| Crystal | Space group | System | lab value | Theory | Remark | Result |
|---|---|---|---|---|---|---|
| Mo2Zr Laves phase | - | - | - | vdW-DF-C09 | - | average DOS within approximately ±0.2 eV of the Fermi level 0.551 states/eV per atom |
| NbCu intermetallic | No. 194 | - | - | PBEsol | doubtful | average DOS within approximately ±0.2 eV of the Fermi level 0.610 states/eV per atom; average Fermi velocity 2.825 10⁵ m/s |
| Pt2Al3 | P-3m1 | +1% uniaxial strain along [0001] | - | r2SCAN | - | average DOS within approximately ±0.2 eV of the Fermi level 0.162 states/eV per atom; Drude plasma energy ħω_p averaged over directions 5.511 eV; intraband plasma energy for polarisation parallel to the basal plane 6.010 eV; c-axis unscreened plasma energy 4.346 eV; orientation-averaged ρλ product 17.50 10⁻¹⁶ Ω m²; basal-plane ρλ 14.70 10⁻¹⁶ Ω m² |
| A15 V3Si | - | using the V3Ge cell parameters | - | PBE+SOC | - | average DOS within approximately ±0.2 eV of the Fermi level 1.530 states/eV per atom |
| VWCN | P3m1 | - | - | LDA | - | average DOS within approximately ±0.2 eV of the Fermi level 0.211 states/eV per atom; average Fermi velocity 2.866 10⁵ m/s |
| In | No. 139 | under uniaxial strain of +2.4% in the [100] direction, other dimensions fixed | unstrained In (I4/mmm): plasma energy 10.9 eV (unrestricted Drude plus two-Lorentz fit) | LDA | - | average DOS within approximately ±0.2 eV of the Fermi level 0.438 states/eV per atom; average Fermi velocity 15.15 10⁵ m/s; Drude plasma energy ħω_p averaged over directions 10.77 eV; orientation-averaged ρλ product 6.914 10⁻¹⁶ Ω m² |
| hexagonal MoP | - | (10-10) in-plane biaxial strain of +4.5% | - | PBE | - | average DOS within approximately ±0.2 eV of the Fermi level 0.441 states/eV per atom; average Fermi velocity 5.649 10⁵ m/s; Drude plasma energy ħω_p averaged over directions 5.144 eV; orientation-averaged ρλ product 11.59 10⁻¹⁶ Ω m²; E(ε) − E(0) 75.03 meV/atom; average in-plane normal stress (+ tensile, − compressive) 17.45 GPa |
| W7Nb | Pm-3 | - | - | PBE | doubtful | average DOS within approximately ±0.2 eV of the Fermi level 0.521 states/eV per atom |
| L12 Pd3Ti | No. 221 | - | - | AM05 | - | average DOS within approximately ±0.2 eV of the Fermi level 0.583 states/eV per atom; average Fermi velocity 2.045 10⁵ m/s |
| Mg2Cd intermetallic | No. 225 | using the Mg2Sn cell parameters | - | PBEsol | - | average DOS within approximately ±0.2 eV of the Fermi level 0.500 states/eV per atom; average Fermi velocity 9.309 10⁵ m/s; Drude plasma energy ħω_p averaged over directions 7.042 eV; orientation-averaged ρλ product 10.25 10⁻¹⁶ Ω m² |
| B2 GaCo | - | - | - | WC | - | average DOS within approximately ±0.2 eV of the Fermi level 0.596 states/eV per atom; average Fermi velocity 2.759 10⁵ m/s; Drude plasma energy ħω_p averaged over directions 4.251 eV; orientation-averaged ρλ product 13.78 10⁻¹⁶ Ω m² |
| AuSn3 intermetallic | No. 221 | - | - | PBE | doubtful | average DOS within approximately ±0.2 eV of the Fermi level 0.328 states/eV per atom; average Fermi velocity 10.26 10⁵ m/s |
| iridium antimonide (Ir2Sb) | No. 225 | - | - | r2SCAN | - | average DOS within approximately ±0.2 eV of the Fermi level 0.312 states/eV per atom; average Fermi velocity 10.40 10⁵ m/s; Voigt–Reuss–Hill shear modulus 71.02 GPa; polycrystalline Young's modulus (Hill) 192.2 GPa; C11 326.6 GPa; C12 164.0 GPa |
| NbTi2CN2 | No. 139 | - | - | optB86b-vdW | - | average DOS within approximately ±0.2 eV of the Fermi level 0.358 states/eV per atom |
| ordered InP0.5As0.5 | No. 166 | - | - | LDA | - | average DOS within approximately ±0.2 eV of the Fermi level 0.532 states/eV per atom; average Fermi velocity 7.380 10⁵ m/s |
| rhenium phosphide (ReP2) | No. 194 | - | - | PBE | - | average DOS within approximately ±0.2 eV of the Fermi level 0.452 states/eV per atom |
| B1 ZrN | - | (001) in-plane biaxial strain of +1.2% | ZrN (Fm-3m): plasma energy 7.66 eV (film, 295 K, Drude-Lorentz fit to published optical spectra), plasma energy 7.35 eV (film, 295 K, Drude-Lorentz fit to published optical spectra) | PBEsol | - | average DOS within approximately ±0.2 eV of the Fermi level 0.330 states/eV per atom; average Fermi velocity 10.20 10⁵ m/s; Drude plasma energy ħω_p averaged over directions 8.759 eV; intraband plasma energy for polarisation parallel to the basal plane 8.700 eV; c-axis unscreened plasma energy 8.875 eV; orientation-averaged ρλ product 6.721 10⁻¹⁶ Ω m² |
| AgAl | Pmmn | - | - | r2SCAN | - | average DOS within approximately ±0.2 eV of the Fermi level 0.217 states/eV per atom; average Fermi velocity 9.941 10⁵ m/s; Drude plasma energy ħω_p averaged over directions 6.600 eV; orientation-averaged ρλ product 13.63 10⁻¹⁶ Ω m² |
| Ni2Ga3 intermetallic | No. 164 | +2% equibiaxial strain in (0001), other strain components zero | - | LDA+SOC | - | average DOS within approximately ±0.2 eV of the Fermi level 0.293 states/eV per atom |
| TaNbC2 | P-6m2 | - | - | r2SCAN | - | average DOS within approximately ±0.2 eV of the Fermi level 0.432 states/eV per atom; average Fermi velocity 6.148 10⁵ m/s; Drude plasma energy ħω_p averaged over directions 6.339 eV; intraband plasma energy for polarisation parallel to the basal plane 5.596 eV; c-axis unscreened plasma energy 7.611 eV; orientation-averaged ρλ product 9.053 10⁻¹⁶ Ω m² |
| C15 Laves phase BaPd2 | Fd-3m | - | - | rev-vdW-DF2 | - | average DOS within approximately ±0.2 eV of the Fermi level 0.337 states/eV per atom |
| InCu2Sb | P-6m2 | - | - | vdW-DF-cx | - | average DOS within approximately ±0.2 eV of the Fermi level 0.311 states/eV per atom; average Fermi velocity 10.02 10⁵ m/s |
| CsCl-type GaRu | - | - | - | PBEsol | - | average DOS within approximately ±0.2 eV of the Fermi level 0.868 states/eV per atom; average Fermi velocity 4.934 10⁵ m/s; Voigt–Reuss–Hill shear modulus 103.3 GPa; polycrystalline Young's modulus (Hill) 269.0 GPa; C11 331.1 GPa; C12 174.9 GPa |
| calcium palladium germanide (CaPd2Ge2) | No. 139 | - | - | LDA | - | average DOS within approximately ±0.2 eV of the Fermi level 0.516 states/eV per atom |
| TaWCu2 | Fm-3m | - | - | PBEsol | - | average DOS within approximately ±0.2 eV of the Fermi level 1.129 states/eV per atom; average Fermi velocity 2.947 10⁵ m/s; Drude plasma energy ħω_p averaged over directions 4.944 eV; orientation-averaged ρλ product 6.749 10⁻¹⁶ Ω m² |
| Sc2Co intermetallic | No. 140 | using the Ta2Co cell parameters | - | PBEsol | - | average DOS within approximately ±0.2 eV of the Fermi level 1.216 states/eV per atom; Drude plasma energy ħω_p averaged over directions 3.468 eV; intraband plasma energy for polarisation parallel to the basal plane 3.789 eV; c-axis unscreened plasma energy 2.714 eV; orientation-averaged ρλ product 11.33 10⁻¹⁶ Ω m²; basal-plane ρλ 9.813 10⁻¹⁶ Ω m² |
| TiWC | P3m1 | - | - | r²SCAN+SOC | - | average DOS within approximately ±0.2 eV of the Fermi level 0.230 states/eV per atom; average Fermi velocity 2.266 10⁵ m/s |
| Ti2NbTaN4 | Cmmm | - | - | r2SCAN | - | average DOS within approximately ±0.2 eV of the Fermi level 0.417 states/eV per atom |
| beta-Sn | - | at a pressure of 1.5 GPa | - | PBE+D3(BJ) | - | average DOS within approximately ±0.2 eV of the Fermi level 0.468 states/eV per atom; average Fermi velocity 12.94 10⁵ m/s |
| NaCl-type HfC | - | at a pressure of 16 GPa | - | PBE | - | average DOS within approximately ±0.2 eV of the Fermi level 0.136 states/eV per atom |
| TiGa3 intermetallic | No. 123 | - | - | PBEsol+SOC | - | average DOS within approximately ±0.2 eV of the Fermi level 0.662 states/eV per atom; average Fermi velocity 4.558 10⁵ m/s |
| ruthenium tungsten nitride (RuWN) | No. 129 | - | - | LAK | - | average DOS within approximately ±0.2 eV of the Fermi level 0.683 states/eV per atom |